DFT results

When RbBC8 (P-62m) is calculated with HSE06, the computed least direct gap is 0.65 eV.
When Tl$_{2}$O(O$_{2}$) (#12) is calculated with r2SCAN, the volume is 22.3 Å³ per atom. Measurements on Tl2O(O2) (Ia-3) find a volume of 14.61 Å³/atom (diffraction).
When ScTi$_{3}$Sb$_{4}$ (#194) is calculated with r2SCAN+rVV10 (remark: the magnetic order is undecided), the largest atomic moment is 0.26 μB, the magnetisation is 0.00 T, the size of the spin polarisation at Fermi level is 0.00 % and the lead of parallel spins over the best other order is -2 meV per magnetic atom.
When Mn$_{7}$C (#12) is calculated with r2SCAN, the energy of formation is -0.02 eV per atom.
When CuAlSnGeAs4 (I-4) is calculated with r2SCAN, the volume is 23.5 Å³ per atom.
We ran r2SCAN+rVV10 on RuWO$_{4}$N (#65) and found that its volume is 13.3 Å³ per atom.
We ran r2SCAN on the (10-11) surface of Co2SbTe (P-6m2) and found that its surface energy is 0.79 J/m².
When MnSc$_{2}$HfSe$_{6}$ (#162) is calculated with r2SCAN+rVV10, the volume is 23.6 Å³ per atom.
We ran r2SCAN on ReFeNi$_{2}$ (#51) and found that its density is 12.62 g/cm³, its energy above competing phases is 140 meV/atom, its cohesive energy is 5.36 eV/atom and its states at Fermi level is 0.80 per eV per atom.
We ran HSEsol on cesium silver indium chloride double perovskite and found that its computed band gap is 2.33 eV.
We ran r2SCAN+rVV10 on Sc$_{2}$Sn$_{3}$N$_{4}$ (#25) and found that its net moment is 0.00 μB per atom.
When PbSnS2 (R-3m) is calculated with G₀W₀@HSE06 with spin-orbit coupling, the inversion energy by G0W0 (negative if inverted) is 0.43 eV, the margin of the class by G0W0 is 0.43 eV and the lasting inversion energy by G0W0 is 0.43 eV.
We ran r2SCAN on Co$_{6}$Ir (#176) and found that its largest atomic moment is 1.95 μB, its magnetisation is 1.71 T, its size of the spin polarisation at Fermi level is 70 % and its lead of parallel spins over the best other order is 128 meV per magnetic atom.
When WRh$_{3}$As$_{5}$ (#14) is calculated with r2SCAN+rVV10, the volume is 16.4 Å³ per atom.
We ran r2SCAN+rVV10 on TlCd5O(OH)6F5 (P1) and found that its shear modulus is 29 GPa and its Young's modulus is 78 GPa.
When HgGeMoBr6 (P-1) is calculated with r2SCAN+rVV10, the energy of formation is -0.61 eV per atom.